Crystal & Symmetry & Method & Remark & Volume per atom [Å³ per atom] & expt. \\
\hline
Lu2TiO5 & Cmcm & HSE06 & - & 14 & - \\
Ba2TiSnS6 & P4mm & SevenNet-l3i5 (machine-learned potential) & - & 27 & - \\
Ni3Co4Al & P4/mmm & PET-OMat-S (machine-learned potential) & - & 11 & - \\
HfCuGe2 & P4/nmm & r2SCAN & - & 16 & - \\
CaBiS2Cl & C2/m & r2SCAN & - & 27 & - \\
L12 Fe3Pt & Pm-3m & PBEsol & - & 12 & volume 14.49 Å³/atom (diffraction) \\
Sr2LaFeO6 & Fm-3m & WC & not the ground state & 14 & - \\
NbTi2C3 & P-3m1 & r²SCAN+SOC & - & 11 & - \\
Sc2BiS & Pmmn & vdW-DF3-opt2 & - & 22 & - \\
Te & Pm-3m & PBEsol & - & 31 & Te (P3121): volume 34.00 Å³/atom (diffraction) \\
Ta8Rh2GaSn & P422 & PET-OMAD-S (machine-learned potential) & - & 17 & - \\
Sr10TeSSe8 & Cmmm & MACE-MPA-0 (machine-learned potential) & - & 32 & - \\